Benchmark for thortveitite-type Mg2As2O7 (C2/m)

Density
- calculated, r²SCAN: 3.97 g/cm³
- calculated, HSE: 3.96 g/cm³
- calculated, GGA-PBE: 3.813 g/cm³
- calculated, r2SCANh: 4 g/cm³
- calculated, r2SCAN+U: 3.97 g/cm³
- calculated, GGA-PBEsol: 3.945 g/cm³
- calculated, r2SCAN+rVV10: 4 g/cm³
- expt.: 3.982 g/cm³ (thortveitite type, directly measured density)

Highest zone-center phonon (calculated without LO-TO splitting)
- calculated, r²SCAN: 1008 cm⁻¹
- calculated, r2SCANh: 1033 cm⁻¹
- calculated, GGA-PBE: 931.8 cm⁻¹
- calculated, GGA-PBEsol: 971.6 cm⁻¹
- calculated, PET-OMat-S (machine-learned potential): 948.3 cm⁻¹
- expt.: 1006 cm⁻¹ (powder, highest infrared absorption maximum)

Volume
- calculated, r2SCAN+U: 11.81 Å³/atom
- calculated, r²SCAN: 11.81 Å³/atom
- calculated, CHGNet 0.3.0 (machine-learned potential): 12.32 Å³/atom
- calculated, PBE+D3(BJ): 12.21 Å³/atom
- calculated, PET-OMat-S+D3(BJ) (machine-learned potential): 12.02 Å³/atom
- calculated, revPBE+D3(BJ): 12.2 Å³/atom
- calculated, LAK: 11.96 Å³/atom
- calculated, HSE: 11.83 Å³/atom
- calculated, GGA-PBE: 12.29 Å³/atom
- calculated, SevenNet-0 (machine-learned potential): 12.3 Å³/atom
- calculated, MACE-MPA-0+D3(BJ) (machine-learned potential): 12.08 Å³/atom
- calculated, PET-MAD-S 1.6 (machine-learned potential): 11.8 Å³/atom
- calculated, MACE-MPA-0 (machine-learned potential): 12.37 Å³/atom
- calculated, GGA-PBEsol: 11.88 Å³/atom
- expt.: 11.77 Å³/atom (diffraction)